Calculated properties

Calculations on BaAgInTe3 in No. 11 with r2SCAN and r2SCAN+rVV10 yield an ε_inf of 7.99, an ionic contribution to the dielectric constant of 5.22, a refraction index of 2.83, a birefringence δ of 0.174, a R (below E_g) of 0.228 and a clamped-ion polarisability of 35.3 Å³ per formula unit.
Calculations on valence-band holes in 4H-SnS2 in No. 186 with r2SCAN+SOC yield a thermoelectric power at 900 K and a carrier density of 1e+18 cm⁻³ of 840 μV/K, a thermoelectric power at 900 K and a carrier density of 1e+19 cm⁻³ of 644 μV/K, a thermoelectric power at 900 K and a carrier density of 1e+20 cm⁻³ of 447 μV/K and a thermoelectric power at 900 K and a carrier density of 1e+21 cm⁻³ of 254 μV/K.
With r2SCAN, we obtain for Rb3AuGe4 in No. 59 a frequency of the most intense IR-active phonon of 96 1/cm, an I_IR of the strongest band of 71.0 km/mol, a total infrared absorption intensity of 293 km/mol and a highest LO frequency of the IR-active modes of 264 1/cm.
Calculations on Cu2FeSnSe4 in I-42m with r2SCAN yield a root-mean-square displacement of Cu along one axis at 0 K of 0.054 Å, a root-mean-square displacement of Fe along one axis at 0 K of 0.048 Å, a root-mean-square displacement of Sn along one axis at 0 K of 0.039 Å and a root-mean-square displacement of Se along one axis at 0 K of 0.043 Å.
Calculations on Hf(AsO4)F in C2/m (at 600 K) with r2SCAN yield a lattice contribution to the thermal conductivity of 2.6 W m-1 K-1, a k_L (no isotope scattering) of 2.6 W m-1 K-1, a κ_lat (grain size 100 nm) of 2.2 W m-1 K-1, a lattice heat diffusivity of 0.88 mm²/s, a constant-volume heat capacity of 2.93 MJ/(m³ K) and a mode-heat-capacity-weighted average anharmonic linewidth as a percentage of frequency of 6.1.
With r2SCAN and HSE06, we obtain for Gd(SO4)(OH) in No. 14 a frequency of the most intense IR-active phonon of 1152 1/cm, an I_IR of the strongest band of 901 km/mol, a total infrared absorption intensity of 5616 km/mol and a highest LO frequency of the IR-active modes of 3679 1/cm.
Calculations on Cd4OS3 in Pmn21 (at 300 K) with r2SCAN yield a κ_ph ∥ a of 5.2 W m-1 K-1, a κ_L along b of 4.7 W m-1 K-1 and a phonon thermal conductivity parallel to c of 5.9 W m-1 K-1.
Calculations on Ba2SrIn2As4 in No. 12 (600 K) with r2SCAN+rVV10 yield a κ_ph ∥ a of 0.71 W m-1 K-1, a κ_L along b of 1.2 W m-1 K-1 and a phonon thermal conductivity parallel to c of 0.66 W m-1 K-1.
As measured, Ba2ZnUO6 (Fm-3m) has a highest zone-centre phonon of 762 cm⁻¹ (powder, Raman). With r2SCAN, we obtain for Ba2ZnUO6 in No. 225 (remark: has imaginary modes; without LO-TO splitting) a highest optical phonon frequency at Γ of 743 1/cm.
Calculations on La2SiO4Se in Pbcm with r2SCAN (remark: without LO-TO splitting) yield a highest optical phonon frequency at Γ of 949 1/cm.
Calculations on Y2NiRhO6 in No. 14 with r2SCAN+U yield a square root of the a-axis mean-square displacement of Y at 298 K of 0.071 Å, a √⟨u_b²⟩ of Y at 298 K of 0.062 Å, a r.m.s. amplitude of thermal vibration of Y along the c-axis at T = 298 K of 0.073 Å, a square root of the a-axis mean-square displacement of Ni at 298 K of 0.066 Å, a √⟨u_b²⟩ of Ni at 298 K of 0.063 Å and a r.m.s. amplitude of thermal vibration of Ni along the c-axis at T = 298 K of 0.062 Å.
With r2SCAN+U, we obtain for Co2(SO4)3 in No. 167 (remark: has imaginary modes) a lowest phonon frequency ω_min (imaginary shown as negative) of -173 1/cm, a high-frequency edge of the phonon DOS of 1252 1/cm and a maximum ω_LO(Γ) of 1252 1/cm.